1. Hf3Pd4Si4 [Immm]: MACE-MPA-0 (machine-learned potential) (remark: without LO-TO splitting) highest Γ-point phonon frequency 394 cm⁻¹
2. Mo2Cr2C3 [C2/m], -1.5% uniaxial strain along [010]: OFR2 density of states N(E) averaged over approximately E_F ± 0.2 eV 0.673 states/eV per atom
3. Pb7SiC4 [P3m1]: DFT (LDA) density of states N(E) averaged over approximately E_F ± 0.4 eV 0.314 states/eV per atom
4. PbMg2ZnSe4 [Pm]: DFT-r2SCAN density 4.733 g cm⁻³, nearest-neighbor distance averaged over all atoms 2.551 Å, a 6.961 Å, b-axis lattice constant 4.185 Å, cell parameter along the c axis 7.688 Å, conventional-cell β 93.58 deg
5. ZrNbC2 [P-3m1]: DFT-HSE06 (remark: without LO-TO splitting) highest Γ-point phonon frequency 710 cm⁻¹
6. Ba2Sr2SnS5 [P1], ordered, space group P1, 56% unlike pairs: DFT (LDA) computed energy gap 1.76 eV
7. chalcopyrite AgAlS2 [I-42d], -2% equibiaxial strain in (100): B1WC computed E_g (direct) 3.081 eV; vs experimental value: unstrained AgAlS2 (I-42d): band gap = 3.13 eV (single crystal, room-temperature gap)
8. Ni2Cu3 [Immm], under biaxial strain of +2% in the (100) plane, other dimensions fixed: HISS computed energy gap 0.00 eV
9. AuCl3 [P2_1/c], -0.5% equibiaxial strain in (001): DFT (LDA) computed energy gap 1.10 eV
10. MnIrCoAl [P4/nmm]: DFT-PBEsol density of states N(E) averaged over approximately E_F ± 0.2 eV 0.660 states/eV per atom, spin polarisation in the vicinity of the Fermi level 85.66 %, G_VRH 97.50 GPa, modulus of elasticity (Hill average) 255.5 GPa, elastic stiffness constant C11 388.9 GPa, elastic stiffness constant C12 105.7 GPa
11. Ru3Co5 [Pmm2]: MACE-MPA-0 (machine-learned potential) (remark: without LO-TO splitting) highest Γ-point phonon frequency 236 cm⁻¹
12. ordered Ga0.875Al0.125Se0.625S0.375 [P3m1], +1.5% equibiaxial strain in (0001): HSE06+D3 computed E_g (direct) 1.905 eV, strain energy per atom 3.882 meV/atom, mean in-plane normal stress in the tension-positive convention 1.693 GPa